DFT results

| Crystal | Symmetry | Case | observed | Method | Remark | Highest-frequency Γ mode without LO–TO splitting [1/cm] |
|---|---|---|---|---|---|---|
| F | Fmmm | at 3 GPa | - | SevenNet-l3i5+D3(BJ) (machine-learned potential) | without LO-TO splitting | 810 |
| RhCu2Al | P4/mmm | - | - | PET-OMAD-S (machine-learned potential) | without LO-TO splitting | 305 |
| Cd5 Mg1 S2 Te4 | P3m1 | pressurized to 6 GPa | - | SevenNet-l3i5+D3(BJ) (machine-learned potential) | without LO-TO splitting | 407 |
| hexagonal Gd2O3 | P-3m1 | -3.6% biaxial strain parallel to (10-10), zero out-of-plane strain | unstrained Gd2O3 (Ia-3): highest zone-centre phonon 569 cm⁻¹ (powder, Raman) | PET-OMat-S (machine-learned potential) | without LO-TO splitting | 504 |
| C2 Ta3 | R-3c | - | - | GGA-PBEsol | without LO-TO splitting | 708 |
| K2HfNbO6 | Fm-3m | - | - | r2SCAN meta-GGA | without LO-TO splitting | 859 |
| Ag1 W1 Zr1 | P4/nmm | - | - | PET-OMAD-S (machine-learned potential) | without LO-TO splitting | 211 |
| Cu2CdSiS2Te2 | Fmm2 | - | - | r2SCAN meta-GGA | without LO-TO splitting | 437 |
| As1 Ge5 Ti3 | C2 | - | - | GGA-PBEsol | without LO-TO splitting | 283 |
| hexagonal La2O3 | - | - | highest zone-centre phonon 408 cm⁻¹ (single crystal, Raman spectroscopy) | DFT-LDA | without LO-TO splitting | 448 |
| Cs2Hg3Zr2S8 | P-1 | - | - | r2SCAN meta-GGA | without LO-TO splitting | 382 |
| Ag2 Ru1 Sc3 | P4/mmm | +2% [001] uniaxial strain | - | GGA-PBEsol | without LO-TO splitting | 286 |